crystal	symmetry	system	functional	remark	result	experimental value
junction between NaSbO3 and PbHf0.25Ge0.75O3 (substrate: NdGaO3(001))	-	-	a dielectric-dependent hybrid+SOC	this method failed a lab check: barrier for electrons	CBM of PbHf0.25Ge0.75O3 relative to NaSbO3 1.21 eV	-
Fm-3m NbN(100) on Pm-3m NdHg(110), fit 2	-	-	r²SCAN+rVV10	-	work of separation W_sep 1.82 J/m2; minimum distance across the interface d_min 2.51 Å; contact potential across the interface -0.410 eV	-
amorphous Al0.7Si0.3O0.66N0.66 gate dielectric on 4H-SiC	-	-	dielectric-dependent PBE0	a learned potential made the glass	calculated dielectric film band gap (E_g) 5.37 eV	-
CuAl2-type Zr2Ni	-	-	DFT (r2SCAN)	-	V/N 18.3 Å³/atom	volume 18.32 Å³/atom (diffraction)
monoclinic Y3BiTa2O12	No. 13	-	DFT (PBEsol)	-	modulus of rigidity (G) 65 GPa; modulus of elasticity in tension 171 GPa	-
tetragonal Fe5Co4Al	No. 123	-	DFT (r2SCAN)	-	magnetic moment per atom 2.06 μ_B/atom	-
film of cubic AlAs(110) on orthorhombic ScAlN2(010) [wurtzite (10-10)], fit 2	-	-	r²SCAN+rVV10 with HSE06 band edges	-	VBM of AlAs relative to ScAlN2 1.57 eV; CBM of AlAs relative to ScAlN2 -0.662 eV	-
film of cubic NaCl(100) on tetragonal CdZnTe2(001) [zincblende (100)]	-	-	r²SCAN+rVV10 with HSE06 band edges	-	VBM of NaCl relative to CdZnTe2 -3.41 eV; CBM of NaCl relative to CdZnTe2 1.74 eV	-
tetragonal Na3Zn2Al3S8	No. 81	-	DFT (r2SCAN)	-	V/N 21.9 Å³/atom	-
cubic MgS(100)/tetragonal CuBS2(101) interface	-	-	r²SCAN+rVV10	-	work of separation W_sep 0.628 J/m2; minimum distance across the interface d_min 2.27 Å; interfacial dipole energy -1.06 eV	-
film of cubic InP(110) on cubic Dy2O3(110)	-	-	r²SCAN+rVV10 with HSE06 band edges	4f levels left out	VBM of InP relative to Dy2O3 1.89 eV; CBM of InP relative to Dy2O3 -2.22 eV	-
Er2MgIr3	P4/mmm	(110) surface	DFT (r2SCAN)	-	vacuum work function 4.01 eV	-
InGaP2(110)–WC interface	-	-	DFT (r2SCAN)	-	interfacial energy per unit area (γ_int) 2.37 J/m2	-
cubic HfN(100)/cubic Co(100) interface	-	-	r²SCAN+rVV10	-	work of separation W_sep 3.14 J/m2; minimum distance across the interface d_min 2.19 Å; contact potential across the interface -2.04 eV	-
tetragonal Th2Hf2Cu2O	No. 139	-	DFT (r2SCAN)	-	modulus of rigidity (G) 30 GPa; modulus of elasticity in tension 81 GPa	-
film of cubic InP(110) on hexagonal MoSe2(0001)	-	-	r²SCAN+rVV10 with HSE06 band edges	-	VBM of InP relative to MoSe2 -0.121 eV; CBM of InP relative to MoSe2 -0.141 eV	-
P4/mmm TiAl(110) on Pm-3m SrTiO3(100)	-	-	r²SCAN+rVV10	this method failed a lab check: work of separation	work of separation W_sep 2.44 J/m2	-
film of cubic NaCl(110) on cubic ThO2(110)	-	-	r²SCAN+rVV10 with HSE06 band edges	-	VBM of NaCl relative to ThO2 0.0586 eV; CBM of NaCl relative to ThO2 0.713 eV	-
Fm-3m SrO(100) on Fm-3m KF(100)	-	-	r²SCAN+rVV10 with HSE06 band edges	-	VBM of SrO relative to KF 3.48 eV; CBM of SrO relative to KF -0.146 eV	-
cubic ZnS(100) with an orthorhombic PdSi(011) overlayer	-	-	r²SCAN+rVV10 with HSE06 band edges	this method failed a lab check: a barrier's change between two metals on one substrate	Schottky barrier to the conduction band 1.28 eV; Schottky barrier to the valence band 2.12 eV	-
R-3m PtCoO2(0001) on Pm-3m LiTl(111), fit 2	-	-	r²SCAN+rVV10	-	work of separation W_sep 4.12 J/m2; minimum distance across the interface d_min 2.51 Å; contact potential across the interface 2.08 eV	-
bilayer TaCo2Te2	-	-	r²SCAN+rVV10	-	layer-breathing force constant per unit area (K_z) 54.5 GPa/nm; shear stiffness per unit area 13.7 GPa/nm; interlayer distance between facing atomic planes 3.54 Å	-
Fm-3m SrO(100) on Pnnm RuP2(101)	-	-	r²SCAN+rVV10	-	work of separation W_sep 1.07 J/m2; minimum distance across the interface d_min 1.73 Å; interfacial dipole energy -3.48 eV	-
Fm-3m SrS(100) on Pnma Sr2Si(001)	-	-	r²SCAN+rVV10 with HSE06 band edges	-	VBM of SrS relative to Sr2Si -2.79 eV; CBM of SrS relative to Sr2Si -0.169 eV	-
trigonal MgTa4N3	No. 147	-	DFT (r2SCAN)	-	calculated E_g 0.00 eV	-
P42/mnm SnO2(100) on R-3c TeO3(01-12), fit 2	-	-	r²SCAN+rVV10 with HSE06 band edges	-	VBM of SnO2 relative to TeO3 0.231 eV; CBM of SnO2 relative to TeO3 -0.0626 eV	-
hexagonal Zr(10-10)/cubic MgO(100) interface, fit 2	-	-	r²SCAN+rVV10	this method failed a lab check: work of separation	work of separation W_sep 1.20 J/m2	-
tetragonal SnO2(110)/tetragonal GeO2(100) interface	-	-	r²SCAN+rVV10	-	work of separation W_sep 1.39 J/m2; minimum distance across the interface d_min 1.83 Å; interfacial dipole energy -0.376 eV	-
W(110) on ZnO(11−20) (wurtzite structure)	-	-	r²SCAN+rVV10	-	film–substrate separation 1.74 Å	-
cubic Pt(100)/orthorhombic LaLuO3(100) interface	-	-	r²SCAN+rVV10	this method failed a lab check: work of separation	work of separation W_sep 1.92 J/m2	-
film of orthorhombic LaFeO3(100) on orthorhombic CaSnO3(100)	-	-	r²SCAN+rVV10 with HSE06 band edges	-	VBM of LaFeO3 relative to CaSnO3 1.43 eV; CBM of LaFeO3 relative to CaSnO3 0.882 eV	-
cubic TiW(111) [bcc (111)]/cubic Li3Sb(111) interface	-	-	r²SCAN+rVV10	-	minimum distance across the interface d_min 2.58 Å; interfacial dipole energy 1.34 eV	-